B2 MgLa [Pm-3m]
functional: PBEsol
atomic volume: 29.8 Å³/atom
experiment: volume = 31.17 Å³/atom (diffraction)